{"formula": "La2Al2O2Se3S", "sg": "Pmc21", "xc": "DFT (LDA)", "calculated bandgap energy [eV]": 1.57}
{"formula": "Au2Ga2SSe3", "sg": "C2, no. 5", "xc": "HSEsol", "calculated bandgap energy [eV]": 1.16}
{"formula": "antiperovskite Ca3SnO", "case": "biaxially strained by -0.75% in the (111) plane", "xc": "DFT-HSE06", "calculated bandgap energy [eV]": 0.37}
{"formula": "Al2Si2S5O", "sg": "Cm", "xc": "DFT-r2SCAN", "calculated bandgap energy [eV]": 2.35}
{"formula": "Pb2SeTe", "sg": "P4/nmm, no. 129", "case": "biaxially strained by +1.6% in the (001) plane", "xc": "DFT-HSE06", "calculated bandgap energy [eV]": 0.92, "experiment": "unstrained PbSe0.5Te0.5 (alloy, Fm-3m): band gap = 0.3 eV (300 K, optical gap)"}
{"formula": "zinc-blende GaN", "case": "-2.4% (001) biaxial strain, out-of-plane dimension fixed", "xc": "DFT-HSE06", "calculated bandgap energy [eV]": 3.33, "experiment": "unstrained GaN (zincblende, F-43m): band gap = 3.3 eV (0 K, direct)"}
{"formula": "Sc4SiSe3", "sg": "I4/mmm, no. 139", "case": "uniaxial strain ε = -1% along [100]", "xc": "DFT-HSE06", "calculated bandgap energy [eV]": 0.00}
{"formula": "TiSi3O8", "sg": "P-4, no. 81", "xc": "r2SCAN-L", "calculated bandgap energy [eV]": 4.57}
{"formula": "Fr2RbH3", "sg": "I4/mmm", "xc": "DD-r2SCANH", "calculated bandgap energy [eV]": 4.38}
{"formula": "Ga2InAs3", "sg": "P3m1, no. 156", "xc": "DFT-HSE06", "calculated bandgap energy [eV]": 0.69}
{"formula": "RhB", "sg": "Immm", "xc": "vdW-DF-C09", "calculated bandgap energy [eV]": 0.00}
{"formula": "Mg2Cd2STe3", "sg": "Cm, no. 8", "case": "-3.6% (001) biaxial strain, out-of-plane dimension fixed", "xc": "DFT-r2SCAN", "calculated bandgap energy [eV]": 1.83}
{"formula": "Cd4HgSe5", "sg": "R3m, no. 160", "xc": "optB88-vdW", "calculated bandgap energy [eV]": 0.00}
{"formula": "HgBe3S2Se2", "sg": "Pmm2, no. 25", "case": "biaxially strained by +0.8% in the (001) plane", "xc": "DFT-HSE06", "calculated bandgap energy [eV]": 2.43}
{"formula": "Be5Cu", "sg": "F-43m, no. 216", "case": "lattice parameters set to Be5Pd values", "xc": "DFT-r2SCAN", "calculated bandgap energy [eV]": 0.00}
{"formula": "CsRb3Pb4I12", "sg": "Pm", "xc": "r2SCANh+SOC", "calculated bandgap energy [eV]": 2.56}
{"formula": "AuNCO", "sg": "Cmcm, no. 63", "xc": "TPSSh", "calculated bandgap energy [eV]": 1.83}
{"formula": "GaTaO4", "sg": "I41md, no. 109", "xc": "DFT-PBEsol", "calculated bandgap energy [eV]": 2.35, "experiment": "GaTaO4 (P2/c): band gap = 4.61 eV (powder, diffuse reflectance)"}
{"formula": "Ti3C", "sg": "R-3c", "xc": "WC", "calculated bandgap energy [eV]": 0.00}
{"formula": "Mg4SiSn", "sg": "P4/mmm", "xc": "DFT (LDA)", "calculated bandgap energy [eV]": 0.00}
{"formula": "Cu3AuI4", "sg": "P-43m, no. 215", "xc": "PBEsol+SOC", "calculated bandgap energy [eV]": 0.42}
{"formula": "AgGeSeS2", "sg": "C2/m, no. 12", "xc": "HSE06+D3(BJ)", "calculated bandgap energy [eV]": 0.00}
{"formula": "RuCu3", "sg": "P-6m2, no. 187", "xc": "DFT-HSE06", "calculated bandgap energy [eV]": 0.00}
{"formula": "B19 TiAu martensite", "case": "+1.5% (001) biaxial strain, out-of-plane dimension fixed", "xc": "DFT (LDA)", "calculated bandgap energy [eV]": 0.00}